Simulation summary

crystal & symmetry & case & experimental value & functional & remark & result \\
\hline
orthorhombic silver aluminium oxide & - & (210) slab & - & r2SCAN & may be polar & specific surface energy 1.32 J/m2 \\
TiV3Ga2C2 (titanium vanadium gallium carbide) & #156 & - & - & r2SCAN & - & cell volume per atom 12.2 A^3/atom \\
LaNiI (lanthanum nickel iodide) & #164 & - & - & r2SCAN+rVV10 & - & modulus of elasticity in shear 14 GPa; Young's modulus E 36 GPa \\
Ag7PbCd4Ge4S16 & #1 & - & - & r2SCANh & - & magnetic moment per atom 0.03 μB per atom \\
cubic titanium trialuminide & - & - & TiAl3 (I4/mmm): density = 3.3 g/cm³ & r2SCAN & - & mass per unit volume 3.45 g cm⁻³; energy relative to competing phases 33 meV atom⁻¹; energy of cohesion 4.27 eV per atom; density of states at the Fermi energy 0.55 per eV per atom \\
Ag2ZnGeS4 & #31 & (110) slab & - & r2SCAN+rVV10 & - & specific surface energy 0.37 J/m2 \\
IrZnIn intermetallic & #62 & - & - & r2SCAN & - & magnetic moment per atom 0.00 μB per atom \\
B1 rubidium iodide & - & - & - & r2SCAN & - & magnetic moment per atom 0.00 μB per atom \\
Fe3Sb2O4Br4 & #64 & - & - & r2SCAN+rVV10 & - & sliding energy barrier 9.07 meV Å⁻²; sliding barrier ΔE_slide (larger value if there are two inequivalent gaps) 9.07 meV Å⁻² \\
CuAu-ordered CuInS2 & P-4m2 & - & CuInS2 (chalcopyrite): band gap = 1.5 eV (direct, rounded value) & HSE06 & - & computed band gap 1.15 eV \\
BaSiP2 & #122 & - & - & r2SCAN+rVV10 & - & mass per unit volume 3.87 g cm⁻³; energy relative to competing phases 38 meV atom⁻¹; energy of cohesion 4.39 eV per atom \\
CaWO4 (calcium wolframate) & #88 & - & - & HSE06 & - & computed direct band gap 5.71 eV; computed electronic band gap Eg with SOC included 5.67 eV \\
Ca3Bi2O7 (calcium bismuth oxide) & #36 & (100) slab & - & r2SCAN+rVV10 & perhaps lowered by a distortion & specific surface energy 0.95 J/m2 \\
Ag16BiMg8Ga7F56 & #12 & - & - & r2SCAN & - & computed band gap 2.35 eV \\
KBaVS4 (potassium barium vanadium sulfide) & #62 & - & - & r2SCAN+rVV10 & - & cell volume per atom 26.4 A^3/atom \\
BaPd3In2 intermetallic & #191 & (20-21) slab & - & r2SCAN & - & work function φ 3.39 eV \\
Ti4NH & #164 & - & - & r2SCAN & - & E_form -0.79 eV per atom \\
TiMoC2 (titanium molybdenum carbide) & #166 & - & - & r2SCAN+rVV10 & - & modulus of elasticity in shear 222 GPa; Young's modulus E 539 GPa \\
Y2Pd3Ga4 & Cmce & - & - & r2SCAN & - & cell volume per atom 18.0 A^3/atom \\
YNi4Sb2 (yttrium nickel antimonide) & #136 & - & - & r2SCAN & - & mass per unit volume 8.36 g cm⁻³; energy of cohesion 4.39 eV per atom; density of states at the Fermi energy 0.655 per eV per atom \\
murdochite-type Mg6MnO8 & - & - & - & HSE06 & - & cell volume per atom 9.7 A^3/atom \\
α-gallium(III) phosphate & #152 & - & - & r2SCAN & - & self-trapped electron level depth 2.75 eV; electron self-trapping energy 0.41 eV \\
hexagonal FeGe & P6/mmm & (10-13) surface & - & r2SCAN & - & specific surface energy 1.36 J/m2 \\
Ba4TiAs4 (barium titanium arsenide) & #218 & gap: HSE06, wavelength: 589, thickness: 500 & - & r2SCAN+rVV10 & - & computed Kane energy at the minimum direct band gap 0.48 eV \\
FeZn intermetallic & #123 & (101) slab & - & BEEF-vdW, on RPBE's structures & - & ΔE_COOH* (BEEF-vdW) -0.85 eV; BEEF-vdW adsorption energy of COOH relative to that of HCOO 0.82 eV; ΔE_HCOO* (BEEF-vdW) -1.67 eV \\
Pt15CuSi8 (platinum copper silicide) & #119 & isolated Cu impurity & - & r2SCAN & with the Cu on Si & dopant heat of solution ΔH_sol -0.08 eV; enthalpy of solution of the dopant at saturation 0.08 eV; ΔV per solute atom 0.2 Å^3; solute-vacancy binding energy -0.28 eV \\
orthorhombic perovskite sodium metatantalate & #62 & spin-restricted & NaTaO3 (Pnma): volume = 12.54 Å³/atom (diffraction) & r2SCAN & - & cell volume per atom 11.7 A^3/atom \\
Cu2HgGeSeS3 & #31 & - & - & HSE06 & - & computed direct band gap 0.97 eV; computed electronic band gap Eg with SOC included 0.97 eV \\
Sc2PtSi (scandium platinum silicide) & #11 & - & - & r2SCAN & - & mass per unit volume 6.93 g cm⁻³; energy of cohesion 5.70 eV per atom; density of states at the Fermi energy 0.176 per eV per atom \\
TbNiBi & F-43m & - & - & r2SCAN & - & modulus of elasticity in shear 55 GPa; Young's modulus E 137 GPa \\
ZrTaC (zirconium tantalum carbide) & #62 & - & - & r2SCAN & - & mass per unit volume 10.25 g cm⁻³; energy relative to competing phases 75 meV atom⁻¹; energy of cohesion 7.74 eV per atom; density of states at the Fermi energy 0.48 per eV per atom \\
Nb2B3 (niobium boride) & #63 & isolated Ir impurity & - & r2SCAN & - & Ir solution enthalpy 0.53 eV; dissolution energy of iridium at saturation 0.97 eV; relaxation volume of the Ir solute -2.4 Å^3 \\